At the AM05 level, Br2ClCsPb (P4/mmm, No. 123) shows a calculated electronic band gap of 1.6 eV. Measurements on Br2ClCsPb (phase not stated) find a band gap of 2.57 eV (polycrystal). At the hybrid DFT (HSE06) level, LiHS (Ama2) (+2.25% shear strain between [001] and [010]) shows a calculated electronic band gap of 4.6 eV. According to mBJ, ScAlGa2N4 (R3m) (+0.8% biaxial strain in the (0001) plane) has a calculated electronic band gap of 2.4 eV. According to DFT (PBEsol), Mo3W (P2/m, No. 10) (-1.5% biaxial strain in the (001) plane) has a calculated electronic band gap of 0.0 eV. According to DFT (LDA), rutile-type silica (at 4 GPa) has a calculated electronic band gap of 5.9 eV. Measurements on SiO2 (P42/mnm) at ambient pressure find an optical gap of 8.75 eV (single crystal, 290 K, optical absorption threshold). At the MS2 level, S2SeSn4Te (Pm, No. 6) (at 1.5 GPa) (remark: doubtful: the gap is so narrow that the bands may be crossed or inverted) shows a calculated electronic band gap of 0.1 eV. At the rev-vdW-DF2 level, α-molybdenum trioxide shows a calculated electronic band gap of 1.8 eV. As measured, it has a band gap of 3.2 eV (orthorhombic alpha-MoO3). According to hybrid DFT (HSE06), Pb3S4Sn (Pm-3m, No. 221) (on the lattice of SnPb3Se4) has a calculated electronic band gap of 0.3 eV. At the GW (G0W0 from PBE) level, AlAs3Ga2 (P3m1, No. 156) shows a calculated electronic band gap of 1.2 eV. According to r2SCAN+rVV10, Mo2SeTe7W2 (Pm, No. 6) (+4.5% shear strain between [010] and [001]) has a calculated electronic band gap of 0.0 eV. According to DFT (PBE), GeO7SnY2 (Cm, No. 8) has a calculated electronic band gap of 3.3 eV. At the HSE06@PBE level, TlGa2AlP4 (Cm) (at 1.5 GPa) shows a calculated electronic band gap of 1.8 eV.